Computed values

Calculations on GaInO3 (R3c) (+1.5% biaxial strain in the (0001) plane) with PBE yield an out-of-plane strain ε⊥ for the (0001) orientation of -1.170 %.
With SevenNet-0 (machine-learned potential), we obtain for indium aluminum oxide (InAlO3) (I4/mcm) a lowest optical phonon frequency at Γ (imaginary shown as negative) of -243.3 cm-1.
With r²SCAN, we obtain for cesium potassium indium iodide (Cs2KInI6) (Fm-3m) (ε_biax = -1.2% in the (001) plane) (remark: doubtful) a hole effective mass (harmonic mean over directions) of 1.166 m_e.
Calculations on ordered In0.25Ga0.5Al0.25As (P-4m2) (uniaxial [100] strain of -3.6%, laterally clamped) with PW91 yield an E_strain of 12.55 meV per atom and a stress along the uniaxial loading direction (positive for tension) of -4.520 GPa.
Calculations on the Ag-Ni-Sn compound Ag3Ni3Sn2 (Pm) with PBEsol yield a mean Ni-site bond distance (CN = 12) of 2.806 Å.
With LDA, we obtain for copper tin zinc oxide (CuSn2ZnO4) (P4mm) an average DOS within approximately ±0.2 eV of the Fermi level of 0.250 states/eV per atom.
Calculations on alpha-cristobalite SiO2 (P41212) with PBE yield a volume per atom of 14.9 Å³/atom. Experimentally, it has a volume of 14.27 Å³/atom (diffraction).
With r2SCAN+rVV10, we obtain for elemental selenium (Pbam) a volume per atom of 24.6 Å³/atom. Experiment gives Se (P21/c) a volume of 30.13 Å³/atom (diffraction).
With PBE, we obtain for CuSn3O4 (P4mm) a calculated Eg of 0.00 eV.
Calculations on IrPdGeSi (Pm) with r²SCAN yield a volume per atom of 15.2 Å³/atom.
Calculations on Co7Ge2Si2 (P3m1) with PET-OMat-S (machine-learned potential) yield a formation enthalpy of -0.20 eV/atom.
Calculations on L10 CoPd with AM05 yield a volume per atom of 12.6 Å³/atom.